Simulation summary

CdMgTe₂ in P3m1 by PBEsol+D3 => V/N 32.7 A^3/atom
cubic titanium monoxide by rSCAN => V/N 9.7 A^3/atom; vs lab value: volume 9.89 Å³/atom (diffraction)
MoO₆W in Cmcm, biaxial ε∥ = -4.5%, (001) plane by LDA => V/N 12.6 A^3/atom
CsLaS₆Ti₂ in P-6m2, under an applied pressure of 4.5 GPa by PET-OMat-S (machine-learned potential) => V/N 20.7 A^3/atom
C₄Nb₃Zr₃ in P-3m1, under an applied pressure of 5 GPa by PET-OMat-S (machine-learned potential) => V/N 14.4 A^3/atom
Ba2OS in R-3m, +2% biaxial strain in the (0001) plane by PBEsol => V/N 26.2 A^3/atom
InNTi₂ MAX phase, uniaxially strained by +3% along [0001] by PET-OMAD-S (machine-learned potential) => V/N 14.2 A^3/atom
HfTi2Ta3N6 in Pmm2, -1.5% uniaxial strain along [001] by PBE => V/N 10.5 A^3/atom